DFT results

When La2Rh2O7 in Fd-3m is calculated with r²SCAN, the shortest Rh–O distance is 2.02 angstrom and the shortest La–O distance is 2.26 angstrom.
When Co2FeAl in P4/mmm is calculated with r²SCAN, the Co 3d orbital occupancy per atom is 7.9, the mean energy of the filled cobalt 3d states measured from the Fermi level is -2.02 eV, the Fe 3d orbital occupancy per atom is 6.6, the mean energy of the filled iron 3d states measured from the Fermi level is -3.12 eV, the Al 3p orbital occupancy per atom is 2.5 and the mean energy of the filled aluminum 3p states measured from the Fermi level is -4.03 eV.
We ran r2SCAN+rVV10 on K10O3Br4 in I4/mmm and found that its shortest K–O distance is 2.51 angstrom and its shortest K–Br distance is 3.30 angstrom.
When baddeleyite-type titanium(IV) oxide in P21/c is calculated with r²SCAN, the bulk elastic modulus is 186 GPa. Measurements on it find a bulk modulus of 290 GPa (powder, high-pressure X-ray diffraction).
We ran r²SCAN on Gd2Zr2O5Se2 in I4/mmm and found that its conduction-band density-of-states effective mass is 2.0 m0, its effective DOS Nc (T = 300 K) is 7.1e+19 cm^-3, its separation between the lowest conduction band and the next one of the same spin is 0.02 eV, its valence-band hole effective mass is 0.72 m0, its valence band DOS mass is 2.1 m0 and its effective density of states in the valence band at room temperature is 7.9e+19 cm^-3.
When Y2Rh3Ir2B4 in Fmmm is calculated with r²SCAN, the bulk elastic modulus is 210 GPa.
When Hf3CoBi in P21/m is calculated with r²SCAN, the lightness (L*) is 75, the redness (a*) is 0.00, the colour coordinate b* is 2 and the chroma in the CIE L*a*b* colour space is 2.
When Cs2NiCrS4 in Fddd is calculated with r²SCAN, the mean-field ordering temperature is 243 K, the θCW is -482 K and the magnon band width is 260 meV.
We ran r2SCAN+rVV10 on In(TeO3)F in P21/c and found that its Te 5p orbital occupancy per atom is 1.8, its occupied Te 5p band centre relative to the VBM is -4.08 eV, its O 2p orbital occupancy per atom is 4.9, its occupied O 2p band centre relative to the VBM is -2.54 eV, its F 2p orbital occupancy per atom is 5.6 and its occupied F 2p band centre relative to the VBM is -3.43 eV.
When Mg3CrN3 in Cmcm is calculated with HSE, the calculated direct band gap is 1.60 eV.
When Zn2O(SO4) in C2/m is calculated with r2SCAN shifted to the HSE06 gap, the E_onset (direct absorption, α = 1/μm) is 6.19 eV, the calculated E_onset − Eg is 0.80 eV, the E_onset (direct absorption, α = 10/μm) is 7.22 eV, the 589 nm absorption coefficient due to k-conserving transitions is 0.00 per μm and the theoretical maximum power conversion efficiency of a 0.5 μm thick solar cell from direct absorption is 0.0 %.
We ran r2SCAN+rVV10 on SrMgAsBr in R-3m and found that its As 4s orbital occupancy per atom is 1.8, its occupied As 4s band centre relative to the VBM is -9.56 eV, its As 4p orbital occupancy per atom is 5.0, its occupied As 4p band centre relative to the VBM is -1.40 eV, its Br 4p orbital occupancy per atom is 5.7 and its occupied Br 4p band centre relative to the VBM is -2.91 eV.